First-principles data

In experiments on LaCoO3 (Pm-3m) at ambient pressure, the volume is 11.15 Å³/atom (diffraction). MACE-MPA-0 (machine-learned potential) gives cubic perovskite LaCoO3 (under an applied pressure of 7.5 GPa) a volume per atom of 11 Å³ per atom.
DFT-LDA gives In3AlN4 (C2/m) a harmonic mean of the directional hole effective masses of 0.854 m_0.
In experiments on Mo0.5W0.5Se2 (monolayer, P63/mmc), the optical gap is 1.57 eV (monolayer, 300 K, photoluminescence). HSE06@PBE predicts that Mo1 Se4 W1 (P-6m2) (ε_biax = +2% in the (0001) plane, all other strains zero) has a calculated band gap of 1.2 eV.
HSE06@PBE gives Mo1 O6 W1 (Pmm2) (shear strain of +3.38% between the [010] and [100] directions) a calculated smallest direct gap of 2.213 eV.
DFT-LDA predicts that S6 Sn2 Zr1 (C2/m) (ε_biax = -2.25% in the (001) plane, all other strains zero) has a harmonic mean of the directional hole effective masses of 0.634 m_0.
PBE0@PBE gives Lu1 O4 Ta1 (P-4m2) (under an applied pressure of 4.5 GPa) a calculated smallest direct gap of 5.891 eV.
Experiment gives Cd1 Se2 Zn1 (alloy, F-43m) a band gap of 2.1 eV (experimental value quoted from Adachi's 2009 compilation). HSE06@PBE predicts that Cd1 Se2 Zn1 (P3m1) has a calculated band gap of 1.6 eV.
DFT (r2SCAN) gives O8 W3 Zr1 (P-4m2) (remark: doubtful: it includes the strain energy of another functional's geometry) a formation energy per atom of -2.3 eV/atom.
revTPSS gives MgSc2C2 (P-6m2) a calculated band gap of 0.0 eV.
Measurements on Cu2ZnSnS4 (I-4) find a formation enthalpy of -468 kJ/mol (at 298 K, by reaction calorimetry from simple sulphides). SCAN predicts that Cu2ZnSnS4 (I-4) (remark: doubtful: it includes the strain energy of another functional's geometry) has a formation energy per atom of -0.6 eV/atom.
DFT (PBE) predicts that Cd4Mg3ZnTe8 (I-4m2) has a harmonic mean of the directional hole effective masses of 0.247 m_0.
AM05 predicts that Fe1 N6 Sc5 (P-3m1) (remark: doubtful: it includes the strain energy of another functional's geometry) has a formation energy per atom of -1.8 eV/atom.
r2SCAN+D3(BJ) predicts that S1 Se3 Sn2 (P-3m1) (under an applied pressure of 0.5 GPa) has an effective mass of electrons of 0.34 m_0.
PET-OMat-S (machine-learned potential) gives Cr1 W1 (Cmmm) a bulk modulus of 252 GPa.
DFT (PBE) predicts that IrPtGe2 (Pmc21) (-3.6% biaxial strain in the (010) plane, other dimensions held) has a mean nearest-neighbor separation of 2.454 Å, a minimum first-shell coordination distance d_min of Ge of 2.446 Å and a longest center-to-vertex distance in the Ge coordination polyhedron of 2.870 Å.
DFT (PBEsol) gives La2 O7 Si2 (P21/m) (remark: without LO-TO splitting) a highest phonon wavenumber at q = 0 (without LO–TO splitting) of 1001 cm-1.